DFT results

Formula & Symmetry & Functional & V/N [Å³ per atom] & expt. \\
\hline
Hg$_{6}$PF$_{9}$Te$_{4}$ & I4/m & r2SCAN & 24 & - \\
AgLaH$_{3}$ & Pm$\bar{3}$m & BEEF-vdW & 13 & - \\
rutile (titanium(IV) oxide) & - & vdW-DF3-opt2 & 10 & volume = 10.41 Å³/atom (diffraction) \\
SnInSeCl & Pmn2$_{1}$ & vdW-DF3-opt2 & 28 & - \\
AuKF$_{2}$ & I4/mcm & r²SCAN+rVV10 & 17 & - \\
Mg5Ga3 & I4/mcm & r2SCAN & 20 & - \\
SnAu$_{2}$Na$_{2}$ & R$\bar{3}$m & r2SCAN & 21 & - \\
HgSnB$_{2}$O$_{6}$ & R$\bar{3}$ & r2SCAN & 11 & - \\
2H-LiNbS2 & P63/mmc & r²SCAN+D3 & 15 & volume = 15.49 Å³/atom (diffraction) \\
HfBBr & P$\bar{3}$m1 & r²SCAN+rVV10 & 17 & - \\
NaSnBr3 & P63 & r²SCAN+rVV10 & 32 & - \\
Li4Ba3Bi4 & Immm & r²SCAN+rVV10 & 30 & - \\
Sn$_{2}$CaSrO$_{6}$ & Imm2 & HSE06 & 13 & - \\
thallium indium sulfide & R$\bar{3}$m & r2SCAN & 24 & volume = 23.39 Å³/atom (diffraction) \\
La$_{2}$TeF$_{4}$ & R$\bar{3}$m & r2SCAN & 18 & - \\
Ir$_{2}$PrSi$_{2}$ & P4/nmm & r2SCAN & 17 & - \\
Sr$_{6}$Na$_{2}$N$_{3}$ & R$\bar{3}$m & r2SCAN & 31 & - \\
Pb$_{3}$Hg$_{2}$AgCa$_{3}$ & P$\bar{6}$m2 & r2SCAN & 27 & - \\
CeHg$_3$Se$_2$F$_6$ & P321, #150 & r²SCAN+D4 & 18 & - \\
BiSbTe$_{2}$S & R3m & optB86b-vdW & 31 & - \\
Cd6Ti6TeO20 & P1 & r2SCAN & 12 & - \\
RaHfN2 & P4/nmm & r2SCAN & 19 & - \\
Pd$_{2}$Ca$_{7}$Sr & C2/m & r2SCAN & 35 & - \\
CsYZnTe3 & Cmcm & HSE06 & 37 & volume = 35.46 Å³/atom (153 K, diffraction) \\